formula	space group	case	method	result	measured
PaSc2Co2	Immm	-	r²SCAN	mean Bader basin volume (Pa) 25.7 Å³; mean Bader basin volume (Sc) 12.4 Å³; mean Bader basin volume (Co) 20.1 Å³	-
KSbSe2	P-1	-	r²SCAN+rVV10	energy above hull 0.0 meV/atom; cohesive energy 3.09 eV/atom; density 4.38 g/cm³; formation energy with spin-orbit coupling -0.810 eV/atom	-
AsCHfV	#186	-	r²SCAN	field gradient Vzz (Hf) 6.04 ×10²¹ V/m²; field gradient's asymmetry (Hf) 0.00; quadrupole coupling size (Hf) 492 MHz; highest NQR line (Hf) 105 MHz; field gradient Vzz (V) -1.71 ×10²¹ V/m²; field gradient's asymmetry (V) 0.00	-
AcO$_2$SY	#99	-	r²SCAN	nearest neighbours (Y–O) 2.22 Å; nearest neighbours (Ac–O) 2.53 Å; nearest neighbours (Y–S) 2.68 Å	-
PdSe$_2$	#58	-	r²SCAN	permittivity at 633 nm (ε1) -2.1; permittivity at 633 nm (ε2) 15	-
CoCrRh$_2$	#139	-	r²SCAN	interband ε2 (3 eV) 19; interband ε2 (5 eV) 6.0	-
LaSc$_3$Se$_6$	#11	-	r²SCAN	bulk over shear modulus 2.07; longitudinal sound speed 4.64 km/s; transverse sound speed 2.52 km/s; mean sound speed 2.81 km/s; Debye temperature 289 K; minimum lattice thermal conductivity 0.64 W/(m K)	-
C$_{26}$H$_{30}$O$_{10}$	#2	-	r²SCAN+rVV10 shifted to the HSE06 gap	refractive index at 589 nm (at 42° from a) 1.56; refractive index at 589 nm (at 30° from c) 1.80; refractive index at 589 nm (at 28° from b) 2.07	-
YbRh6As4	P-6m2	-	r²SCAN	colour CIELAB (L*) 76; colour CIELAB (a*) -1; colour CIELAB (b*) 0.00; colour CIELAB (C*) 1	-
Ca$_2$LaN$_4$V	#31	-	r²SCAN	elastic constant (C11) 136 GPa; elastic constant (C12) 98.7 GPa; elastic constant (C13) 85.7 GPa; elastic constant (C22) 151 GPa; elastic constant (C23) 87.0 GPa; elastic constant (C33) 109 GPa	-
Ag$_3$In$_2$Y	#12	-	r²SCAN	states at the Fermi level per eV per atom of its element (Y 4d) 0.88; states at the Fermi level per eV per atom of its element (Ag 4d) 0.053; states at the Fermi level per eV per atom of its element (In 5s) 0.059; states at the Fermi level per eV per atom of its element (In 5p) 0.44	-
BiSb$_2$Y$_3$	#164	-	r²SCAN+rVV10	electrons per atom (filled shells, Y 4d) 2.0; electrons per atom (filled shells, Bi 6s) 1.6; band centre from the Fermi level (filled shells, Bi 6s) -10.76 eV; electrons per atom (filled shells, Bi 6p) 3.9; band centre from the Fermi level (filled shells, Bi 6p) -2.16 eV; electrons per atom (filled shells, Sb 5s) 1.5	-
Fe$_{15}$Mn$_2$Sc$_2$	#166	-	r²SCAN	nearest neighbours (Fe–Fe) 2.42 Å; nearest neighbours (Mn–Mn) 2.56 Å; nearest neighbours (Sc–Mn) 2.94 Å	-
La$_2$O$_6$SnZn	#148	-	HSE06	computed least direct gap 4.81 eV; computed band gap with spin-orbit coupling 4.80 eV; computed least direct gap with spin-orbit coupling 4.80 eV	-
BaBi$_4$Mg$_5$	#164	-	r²SCAN+rVV10	energy above hull 7 meV/atom; cohesive energy 2.69 eV/atom; density 5.93 g/cm³; formation energy with spin-orbit coupling -0.519 eV/atom	-
Al$_3$La$_2$PdPt$_4$	#115	-	r²SCAN	states at the Fermi level 0.40 per eV per atom	-
Al$_6$CrGa$_{12}$	#2	-	r²SCAN	nearest neighbours (Ga–Ga) 2.58 Å; nearest neighbours (Ga–Al) 2.60 Å; nearest neighbours (Cr–Ga) 2.65 Å	-
Li2SnSe3·7H2O	P-1	-	r²SCAN + spin-orbit coupling	valence spin splitting 0.00 meV; valence spin splitting coefficient α 0.00 eV Å; conduction spin splitting 0.00 meV; conduction spin splitting coefficient α 0.00 eV Å	-
Ca$_3$PtSr	#8	-	r²SCAN	volume 35 Å³/atom	-
CsKSe	Pnma	-	r²SCAN+rVV10	electrons per atom (filled shells, Cs 5p) 5.9; band centre from the valence band top (filled shells, Cs 5p) -8.36 eV; electrons per atom (filled shells, K 3p) 6.0; band centre from the valence band top (filled shells, K 3p) -13.40 eV; electrons per atom (filled shells, Se 4p) 5.4; band centre from the valence band top (filled shells, Se 4p) -0.33 eV	-
CeNSb	#129	recoil-free γ-ray resonance absorption by antimony-121	r²SCAN	isomer shift against InSb (Sb) -1.70 mm/s; quadrupole coupling (Sb) 14.19 mm/s; field gradient Vzz (Sb) -32.4 ×10²¹ V/m²; field gradient's asymmetry (Sb) 0.00	-
Am$_2$RaS$_5$Zn	#140	-	r²SCAN	nearest neighbours (Zn–S) 2.30 Å; nearest neighbours (Am–S) 2.76 Å; nearest neighbours (Ra–S) 3.40 Å	-
GeTe$_4$Y$_4$	#12	-	r²SCAN+rVV10	states at the Fermi level 0.014 per eV per atom	-
AgFeS$_2$	#122	-	r²SCAN	mean electron effective mass 1.40 m_e	-
BaGe$_2$In$_2$	#139	-	r²SCAN	plasma frequency 6.00 eV; rms Fermi velocity 11.1 ×10⁵ m/s; resistivity times mean free path 16.2 ×10⁻¹⁶ Ω m²; lowest plasma frequency 2.15 eV; highest plasma frequency 7.19 eV; resistivity times mean free path along best axis 11.6 ×10⁻¹⁶ Ω m²	-
CMo$_2$Si$_2$Sr	#123	-	r²SCAN	formation energy -0.3 eV/atom	-
hcp Co	-	-	r²SCAN	unscreened plasma energy of free electrons 7.16 eV; least unscreened plasma energy over polarisations 6.95 eV; lowest plasmon 6.62 eV; plasmonic quality −ε1/ε2 at 633 nm 0.10; sunlight absorbed by an opaque piece 31 %; daylight through a 10 nm film 11 %	plasma energy = 3.97 eV (Drude fit by eye to infrared optical constants)
Ba$_2$BiO$_6$Zn	#225	-	r²SCAN	shear modulus 42.3 GPa; Young's modulus 112 GPa; Poisson ratio 0.33; density 7.48 g/cm³; hydrostatic bulk modulus 109 GPa; universal anisotropy index 0.84	-
BaRhZn2	R-3m	-	r²SCAN	interband ε2 (3 eV) 5.8; interband ε2 (5 eV) 4.5	-
Au$_3$Cs$_2$F$_{12}$Na	#148	-	r²SCAN	mean electron effective mass 31.00 m_e	-
Co$_4$CuS$_8$	#216	-	r²SCAN	reflectance (450 nm) 47 %; reflectance (550 nm) 43 %; reflectance (633 nm) 37 %; reflectance (650 nm) 37 %	-
Sr2Ir4InSb3	P-4m2	-	r²SCAN	formation energy -0.6 eV/atom	-